How well do first-principles methods describe Hf2CuGe4 (Cmcm)?

Volume. Calculations give 16.82 Å³/atom with r²SCAN, 16.47 Å³/atom with PBEsol, 16.62 Å³/atom with r2SCAN+rVV10 and 16.02 Å³/atom with LDA. Experiment gives 16.57 Å³/atom (diffraction).